formula; symmetry; method; V/N [Å^3/atom]; observed
AuCu; R-3m; PBEsol; 14; AuCu (P4/mmm): volume 14.39 Å³/atom (diffraction)